At the r²SCAN+D3(BJ) level, TiTaSi2 [P-6m2] shows an electronic DOS in a window of about ±0.4 eV centered on the Fermi energy of 0.457 states/eV per atom.
At the GGA-PBE level, a (001)-oriented surface of rutile GeO₂ (film 5.8 angstroms in thickness) (remark: doubtful: it includes the strain energy of another functional's geometry) shows a surface formation energy of 0.81 J/m2.
According to MACE-MPA-0+D3(BJ) (machine-learned potential), a V(Ba)× center in BaO₃Ti [Pm] (30 atoms per supercell, pure elements as reference) has an E_f of 8.92 eV.
According to r²SCAN, InLi₂O₄Sc [I-4m2] (remark: without LO-TO splitting) has an ω_max(Γ) of 589 cm^-1.
According to PBEsol+D3(BJ), a two-dimensional crystal of CGe₂O₂ [I-4m2] (3-layer slab) has a conduction band minimum below the vacuum level of 5.89 eV.
At the WC level, a (110) film of W (about 11 Å thick, with Ta for the outermost W) shows a vacuum work function of 4.93 eV.
According to r²SCAN, Co₂Si₂Zr [I4/mmm] has an electronic DOS in a window of about ±0.2 eV centered on the Fermi energy of 0.433 states/eV per atom.
According to r²SCAN, chalcopyrite AgGaSe2 [I-42d] has a computed Eg of 0.81 eV. Experiment gives it a band gap of 1.76 eV (single crystal, 295 K, optical absorption edge).
According to LDA, a V(H)× center in rutile-type H₂Mg (supercell size: 48 atoms) has a net magnetic moment of the simulation cell (spin only) of 1 Bohr magnetons and a highest spin magnetic moment among all atomic sites of 0.034 Bohr magnetons.
According to rigid-ion Morse (force field), AlO₃Sc [C2/m] has a G_Hill of 85.15 GPa and an isotropic Young's modulus in the Voigt–Reuss–Hill (VRH) scheme of 222.6 GPa. Experimentally, AlO3Sc (perovskite, Pnma) has a shear modulus of 140 GPa (isotropic aggregate value).
According to GGA-PBE, a Cd(Ag) center in B2 AgLu (1-in-16 replacement) has an electronic DOS in a window of about ±0.4 eV centered on the Fermi energy of 0.609 states/eV per atom.
At the PW91 level, a two-dimensional crystal of S₄Se₃Sn₂TeTi₂ shows an electronic DOS in a window of about ±0.4 eV centered on the Fermi energy of 0.301 states/eV per atom.